Computed values

We ran DFT-r2SCAN on FeIr3 [P-6m2] and found that its mass per unit volume is 19.05 g/cc, its energy relative to competing phases is 113 meV per atom, its crystal binding energy relative to isolated atoms is 6.51 eV per atom and its density of states at the Fermi energy is 0.95 per eV per atom. In the lab, FeIr3 (chengdeite, Pm-3m) shows a density of 19.3 g/cm³ (X-ray density).

When Ba3SiO5 [I4/mcm] is calculated with diffusion Monte Carlo on cohesion (with LDA's fixed nodes, against r²SCAN), the DMC correction to the cohesive energy is -0.07 eV per atom.

We ran r²SCAN+rVV10 on tetragonal SiS2 [I-42d] and found that its formation energy is -0.75 eV per atom. In the lab, SiS2 (Ibam) shows a formation enthalpy of -250 kJ/mol (298 K, thermochemical tables).

When TaAlB [Cmcm] is calculated with DFT-r2SCAN, the mass per unit volume is 9.73 g/cc, the energy relative to competing phases is 58 meV per atom, the crystal binding energy relative to isolated atoms is 6.46 eV per atom and the density of states at the Fermi energy is 0.32 per eV per atom.